crystal	space group	case	method	result	measured
orthorhombic K2PdSb2	Cmcm	-	DFT (r2SCAN)	D_calc 4.52 g/cm^3; energy relative to competing phases 133 meV per atom; crystal binding energy relative to isolated atoms 2.64 eV per atom; density of states at the Fermi energy 0.44 per eV per atom	-
rhombohedral Al3Br3I12La2	R32	-	r2SCAN, harmonic	lowest optical phonon frequency ω_opt(Γ) in r2SCAN (< 0 if imaginary) 18 1/cm; max. phonon frequency at q = 0 (r2SCAN, without NAC) 366 1/cm; maximum phonon energy ħω_max (r²SCAN) 381 1/cm	-
MgZrF6	P42/m	-	DFT (r2SCAN)	average volume per atom 11.1 A^3/atom	-
tetragonal MnPPd	P4/nmm	-	r2SCAN+rVV10	D_calc 8.08 g/cm^3; energy relative to competing phases 46 meV per atom; crystal binding energy relative to isolated atoms 4.34 eV per atom; density of states at the Fermi energy 0.32 per eV per atom	-
tetragonal Co2Ni2Zn	I4/mmm	-	DFT (PBEsol)	largest atom-resolved magnetic moment 1.69 μB; net magnetization 0.00 T; magnitude of the spin polarisation P at the Fermi energy 0.0 %; energetic preference for ferromagnetism over the lowest-lying alternative ordering -5 meV per magnetic atom	-
SrCaAu2Si2	P-6m2	-	DFT (r2SCAN)	net spin moment 0.00 μB/atom	-
rhombohedral Ba2ClN	R-3m	-	r2SCAN+rVV10	D_calc 4.93 g/cm^3; energy relative to competing phases -54 meV per atom; crystal binding energy relative to isolated atoms 4.30 eV per atom	-
α-MnTe	P63/mmc	-	hybrid DFT (HSE06)	computed VBM–CBM gap 1.32 eV	band gap = 1.3 eV (roughly, an indirect gap, at liquid-helium temperature, on a bulk sample)
hexagonal CuGeLa	P63/mmc	-	DFT (PBE)	net spin moment 0.00 μB/atom	-
monoclinic MnH2CPO6	C2/m	-	r2SCAN+U	net spin moment 0.00 μB/atom	-
monoclinic lithium iron nitride	Pm	-	DFT (r2SCAN)	heat of formation -0.49 eV per atom	-
orthorhombic GdPPd	Pnma	-	DFT (r2SCAN)	computed VBM–CBM gap 0.00 eV	-
orthorhombic AsRuS	Fdd2	-	DFT (r2SCAN)	D_calc 7.08 g/cm^3; energy relative to competing phases 15 meV per atom; crystal binding energy relative to isolated atoms 4.62 eV per atom	AsRuS (arsenopyrite type, P21/c): density = 7.08 g/cm³ (298 K, X-ray density)
monoclinic BiClMnSe2	C2/m	-	r2SCAN+rVV10	largest atom-resolved magnetic moment 4.43 μB; net magnetization 0.00 T; energetic preference for ferromagnetism over the lowest-lying alternative ordering -26 meV per magnetic atom	-
orthorhombic chromium antimony trisulfide	Pnma	-	DFT (r2SCAN)	bulk modulus B0 40 GPa	-
Tl2CdTe4	I-42d	-	r2SCAN+rVV10	heat of formation -0.26 eV per atom	-
monoclinic Na3Ni4O10	Cm	-	DFT (r2SCAN)	D_calc 3.01 g/cm^3; energy relative to competing phases 90 meV per atom; crystal binding energy relative to isolated atoms 4.06 eV per atom	-
hexagonal CoRh3	P63/mmc	-	DFT (r2SCAN)	net spin moment 0.96 μB/atom	-
tetragonal FeO2Tl	I-42d	-	r2SCAN+U	average volume per atom 16.6 A^3/atom	-
4H-barium germanate	-	-	DFT (r2SCAN)	heat of formation -2.39 eV per atom	-
hexagonal Ba2ClNi2	P-6m2	-	DFT (r2SCAN)	average volume per atom 27.1 A^3/atom	-
orthorhombic B2NiV	Pnma	-	DFT (r2SCAN)	net spin moment 0.00 μB/atom	-
tetragonal GeIr2SiSr	P4/nmm	no spin	DFT (r2SCAN)	bulk modulus B0 110 GPa	-
Ba3SnTeS7	P63	-	r2SCANh	net spin moment 0.00 μB/atom	-